Simulation summary

Zr2Ti2Nb5Pb [P4/mmm] was studied in r²SCAN, where its mean atomic volume equals 19.4 Å³/atom. Within r²SCAN, Ag3Bi4La3 [I-43d] is found to have an incompressibility of 62 GPa. The (210) surface of Hf6InSb [Pm-3] was studied in r²SCAN, where its γ_surf equals 1.74 J m-2. Within r²SCAN, AgAl2O4Pt [P2/m] is found to have a second-highest principal plasma energy divided by the highest of 0.84, a total solar absorptance of a smooth, flat surface of 67 %, a daylight transmittance at a film thickness of 10 nm of 78 %, a localized surface plasmon resonance quality factor −ε1/ε2 at 633 nm of 0.00, an optical reflectance for 633 nm light of 33 % and a polarization contrast in reflectance at 633 nm of 47 points. Lu5OSn3 [P6_3/mcm] (spin-orbit: if heavy) was studied in the bands' velocities (r2SCAN, with PBEsol's spin-orbit correction), where its plasma energy ħω_p calculated with r2SCAN, including any SOC shift equals 1.88 eV. Within r²SCAN, C6FSr [P6_3/mmc] is found to have a calculated density of 3.44 g/cc, a decomposition energy (negative if stable) of 22 meV atom⁻¹, a cohesive energy of the solid of 6.85 eV per atom and a D(EF) of 0.17 per eV per atom. Within r2SCAN+rVV10, Ag3LiO6Si2 [Pca2_1] (temperature: 300) is found to have a lattice thermal conductivity along the most conductive direction at 300 K (BTE, r2SCAN) of 1.46 W/m·K, an isotopically pure average lattice thermal conductivity at 300 K (r2SCAN, BTE) of 1.18 W/m·K, a four-phonon scattering fraction for heat-carrying modes at 300 K from the Boltzmann transport equation with r2SCAN of 16.0 %, a MFP below which phonons contribute 50% of κ_lat at 300 K (r²SCAN, BTE) of 2.6 nm, a r2SCAN phonon thermal conductivity in the a direction at 300 K from Boltzmann transport theory of 1.07 W/m·K and a b-axis lattice thermal conductivity at 300 K from the Boltzmann transport equation with r2SCAN of 1.46 W/m·K. Within r²SCAN, TiMn2 [P63/mmc] is found to have a calculated density of 6.16 g/cc, a decomposition energy (negative if stable) of -46 meV atom⁻¹, a cohesive energy of the solid of 3.85 eV per atom and a D(EF) of 0.56 per eV per atom. H4Mg2Ru [Cmcm] was studied in r²SCAN, where its mean atomic volume equals 9.9 Å³/atom. When it is measured, the volume is 10.00 Å³/atom (diffraction). Cu2Ge3O8 [C2/m] was studied in HSE06, on the structure from r2SCAN+U, where its electronic dielectric constant equals 3.87. AgAl2O8Si2Tl [R3] was studied in r²SCAN, where its calculated density equals 3.65 g/cc, its decomposition energy (negative if stable) equals 48 meV atom⁻¹ and its cohesive energy of the solid equals 5.74 eV per atom. Within r²SCAN, K3V5O14 [P-1] is found to have a formation energy of -2.50 eV per atom. Re2Si3 [I4/mmm] was studied in vdW-DF-cx, where its net spin moment equals 0.00 μ_B/atom. Within r2SCAN+U, Ba2MnO6Ti [Fm-3m] is found to have a net spin moment of 0.00 μ_B/atom. The (011) surface of MgZnBr4 [P21/c] was studied in r²SCAN, where its ionization energy equals 7.46 eV. Within HSE06, CaN5OTa3 [Iba2] is found to have a calculated band gap Eg of 1.13 eV.